{"formula": "SnSiO₄", "sg": "No. 65", "case": "biaxial ε∥ = -4.5%, (100) plane", "xc": "SCAN", "calculated band gap [eV]": 3.59}
{"formula": "lanthanum scandium oxide (LaScO₃)", "sg": "No. 194", "xc": "PBEsol", "calculated band gap [eV]": 3.21, "experiment": "LaScO3 (Pnma): band gap = 6.0 eV (onset of optical conductivity)"}
{"formula": "Li₂InSb", "sg": "No. 123", "xc": "LDA", "calculated band gap [eV]": 0.00}
{"formula": "Hf₂ZrTiO₈", "sg": "No. 111", "case": "biaxial ε∥ = +1.2%, (001) plane", "xc": "RPBE", "calculated band gap [eV]": 3.42}
{"formula": "4H-ZnSe", "sg": "P63mc", "xc": "GW (G0W0@PBE)", "calculated band gap [eV]": 2.35, "experiment": "ZnSe (F-43m): band gap = 2.8 eV (0 K)"}
{"formula": "ilmenite-type manganese metastannate", "xc": "AM05", "remark": "doubtful: so small a gap may close between the k-points", "calculated band gap [eV]": 0.02}
{"formula": "K5NaSe3", "sg": "P-62m", "xc": "PBE", "calculated band gap [eV]": 1.16}
{"formula": "Ag₂Li₃F₅", "sg": "No. 139", "case": "at 6 GPa", "xc": "LDA", "calculated band gap [eV]": 0.00}
{"formula": "ScZnGaO₄", "sg": "No. 160", "xc": "PBEsol+U", "calculated band gap [eV]": 2.76}
{"formula": "AsSbSe₂Te", "case": "2D sheet", "xc": "PBE0@PBE", "calculated band gap [eV]": 1.83}
{"formula": "TaTi₃Te₈", "sg": "No. 164", "xc": "PBE+D3(BJ)", "calculated band gap [eV]": 0.00}
{"formula": "La2YCu3O6", "sg": "C2/m", "xc": "PBE+U", "calculated band gap [eV]": 2.92}